Calculated properties

r²SCAN gives Heusler MnCo2Sb (space group #225) a volume of 13.3 Å³/atom.
PET-MAD-S 1.6 (machine-learned potential) predicts that Ba2LaZrO6 (space group #12) (8 GPa) has a volume of 15.7 Å³/atom.
r²SCAN predicts that TiTa2Ge6 (space group #21) has a volume of 15.9 Å³/atom.
LDA predicts that TeBiBr (space group #156) has a volume of 32.5 Å³/atom.
PBEsol gives Zr2InN (space group #194) (+0.75% isotropic strain within the (0001) plane) a volume of 17.2 Å³/atom.
r²SCAN gives Sc2YAl2N5 (space group #160) a volume of 10.8 Å³/atom.
BLYP gives Rb2AgRhF6 (space group Fm-3m) a volume of 17.9 Å³/atom.
SevenNet-0 (machine-learned potential) gives BNbO4 (space group #216) (+2% isotropic strain within the (001) plane) a volume of 18.8 Å³/atom. Measurements on unstrained BNbO4 (I41/amd) find a volume of 8.81 Å³/atom (diffraction).
r²SCAN gives ordered Hf0.75Ti0.25P (space group #156) a volume of 17.4 Å³/atom.
HSE06 predicts that Ti2Li (space group #139) has a volume of 18.6 Å³/atom.
r2SCAN+SOC gives TiHfNbIr (space group F-43m) a volume of 16.8 Å³/atom.
HISS gives TiCu2Zn (space group #216) a volume of 13.2 Å³/atom.
PET-MAD-S 1.6 (machine-learned potential) predicts that RbRaF6 (space group #200) (ε_[001] = -1%, uniaxial) has a volume of 15.6 Å³/atom.
Stillinger-Weber (force field) gives Cd4HgSe5 (space group R3m) (at 4 GPa) a volume of 25.9 Å³/atom.
HISS predicts that Sr3SSe2 (space group #164) (ε_[1-100] = -0.5%, uniaxial) has a volume of 29.4 Å³/atom.
PET-MAD-S 1.6+D3(BJ) (machine-learned potential) predicts that Mg2Cd3S3Se2 (space group R3m) (-3% biaxial strain in the (0001) plane) has a volume of 24.3 Å³/atom.
PET-MAD-S 1.6+D3(BJ) (machine-learned potential) gives GaAl2P3 (space group #119) (-1% isotropic strain within the (001) plane) a volume of 19.9 Å³/atom.
PBEsol predicts that ordered Ga0.4Sc0.6N (space group #160) has a volume of 13.1 Å³/atom.
PBEsol predicts that InGa4AlNSb5 (space group #8) has a volume of 26.0 Å³/atom.
r²SCAN predicts that Au2In2SnSb (space group #115) has a volume of 24.9 Å³/atom.
r2SCAN+D3(BJ) predicts that ordered BaI1.5Br0.5 (space group #115) has a volume of 44.8 Å³/atom.
vdW-DF-C09 predicts that half-Heusler ScPdSb (space group F-43m) (+1.5% biaxial strain in the (001) plane) has a volume of 21.3 Å³/atom.
LDA predicts that CuYSn (space group #186) has a volume of 20.1 Å³/atom.
vdW-DF2 gives In2Ga2PSb3 (space group P3m1) a volume of 34.0 Å³/atom.
PET-OMAD-S (machine-learned potential) gives VTaO5 (space group C2/c) a volume of 14.8 Å³/atom. Experiment gives VTaO5 (Pnma) a volume of 16.19 Å³/atom (diffraction).
PBEsol predicts that Li2O (space group #225) (+0.8% isotropic strain within the (110) plane) has a volume of 8.1 Å³/atom. In the lab, unstrained Li2O (Fm-3m) shows a volume of 8.18 Å³/atom (diffraction).
BLYP gives MgZnS2 (space group I-42d) a volume of 23.1 Å³/atom.
PBEsol gives LiLuC (space group F-43m) a volume of 13.7 Å³/atom.
OFR2 gives W3Ru (space group #223) a volume of 15.3 Å³/atom.
HSE06 gives CdAc2O4 (space group #139) a volume of 16.7 Å³/atom.
HSE12 gives HfTaCu (space group #129) a volume of 17.5 Å³/atom.
HSE06 predicts that TaAgAl (space group #74) has a volume of 16.3 Å³/atom.